Compound & Space group & Functional & Remark & Result & measured \\
\hline
orthorhombic CrTiV3N5 & Amm2 & PBE & - & net spin moment 0.00 μB/atom & - \\
cubic HSQ & I2_13 & r2SCAN & - & E_form -1.91 eV per atom & - \\
LiFe2F7 & C2/c & PBE+U & - & largest atom-resolved magnetic moment 3.99 μB; spontaneous magnetization 0.00 T; magnetic energy difference ΔE = E_other − E_FM (lowest-energy other order) -148 meV per magnetic atom & - \\
rhombohedral calcium hafnate & R3c & PBE0 & - & net spin moment 0.00 μB/atom & - \\
orthorhombic BaHgGeSe4 & Ama2 & PBE & - & net spin moment 0.00 μB/atom & - \\
alpha-NaFeO2-type KBiSe2 & - & HSE06 & - & calculated energy gap 1.75 eV & band gap = 1.09 eV (powder, diffuse reflectance) \\
tetragonal RbCrTe & P4/nmm & r2SCAN+rVV10 & - & net spin moment 0.00 μB/atom & - \\
hexagonal Ba2PbCl6 & P-62m & a fit to the RPA's screening (on r2SCAN's bands) & - & inverse screening length 1.28 Å⁻¹ & - \\
cubic Cs2AgMoF6 & Fm-3m & r2SCAN+U & - & net spin moment 0.30 μB/atom & - \\
HgB2O3F2 & C2 & r2SCAN+rVV10 & - & density 6.83 g/cc; ΔE vs. competing phases 66 meV/atom; atomisation energy per atom 5.18 eV per atom & - \\
triclinic AcICl3 & P-1 & r2SCAN+rVV10 & - & net spin moment 0.00 μB/atom & - \\
K3(CO3)F & R-3c & PBE & - & average volume per atom 17.1 Å³ per atom & volume = 16.27 Å³/atom (diffraction) \\
In2O(PO4) & P-1 & r2SCAN & - & density 5.64 g/cc; ΔE vs. competing phases -16 meV/atom; atomisation energy per atom 4.90 eV per atom & - \\
Rb2LuCl5 & Fddd & PBE & - & density 2.67 g/cc; ΔE vs. competing phases 51 meV/atom; atomisation energy per atom 3.75 eV per atom & - \\
rhombohedral InCrF6 & R-3 & r2SCAN+U & the magnetic order is undecided & net spin moment 0.38 μB/atom & - \\
monoclinic Sr2Sb2O2Se3 & C2/c & r2SCAN & - & density 5.06 g/cc; ΔE vs. competing phases -23 meV/atom; atomisation energy per atom 4.12 eV per atom & - \\
monoclinic Ba3Al4O9 & C2 & r2SCAN & - & E_form -3.24 eV per atom & - \\
tetragonal vanadyl molybdate & P4/n & HSE06 & - & calculated energy gap 3.09 eV & optical gap = 0.9 eV (direct allowed extrapolation, lower of two edges, photoacoustic spectroscopy) \\
monoclinic CoWO4·H2O & C2/m & r2SCAN+U & - & density 5.37 g/cc; ΔE vs. competing phases 34 meV/atom & - \\
triclinic AtIBr & P-1 & r2SCAN+rVV10 & - & ΔE vs. competing phases 60 meV/atom & - \\
orthorhombic MoAl3 & Immm & r2SCAN & - & E_form -0.31 eV per atom & - \\
monoclinic NaCaC2N & Cm & r2SCAN & - & average volume per atom 13.6 Å³ per atom & - \\
orthorhombic La2GaGe2 & Immm & r2SCAN & - & E_form -0.78 eV per atom & - \\
rhombohedral Ba3TiWO8 & R3m & r2SCAN & - & net spin moment 0.00 μB/atom & - \\